{"formula": "MgAl2O4 spinel", "measured": "bulk modulus 196.9 GPa (spinel, single crystal, 298 K, adiabatic)", "xc": "SCAN", "compression modulus [GPa]": 206}
{"formula": "Cs2ZnGe3Te8", "sg": "P2_12_12_1, no. 19", "measured": "volume 35.86 Å³/atom (293 K, diffraction)", "xc": "revPBE", "remark": "it relaxed far from the starting structure", "atomic volume [Å3/atom]": 48.5}
{"formula": "PtAs2", "sg": "Pa-3, no. 205", "measured": "volume 17.71 Å³/atom (diffraction)", "xc": "r2SCAN-L", "atomic volume [Å3/atom]": 18.5}
{"formula": "rock-salt CsF", "sg": "Fm-3m, no. 225", "case": "on the r2SCAN structure", "measured": "band gap 10.0 eV", "xc": "B3LYP", "calculated bandgap [eV]": 7.56}
{"formula": "theta-CuAl2", "sg": "I4/mcm, no. 140", "measured": "volume 14.96 Å³/atom (diffraction)", "xc": "r2SCAN+rVV10", "atomic volume [Å3/atom]": 14.3}
{"formula": "Dy3Ga5O12", "sg": "Ia-3d", "measured": "a = 12.307 Å (garnet, 298 K)", "xc": "HSEsol", "lattice parameter along the a axis [Å]": 12.168}
{"formula": "Magnéli phase W10O29", "xc": "vdW-DF3-opt2", "site-resolved spin magnetic moment of W [μB]": 0.00}
{"formula": "β-pyrochlore RbOs2O6", "xc": "vdW-DF-cx", "E_f [eV per atom]": -1.29}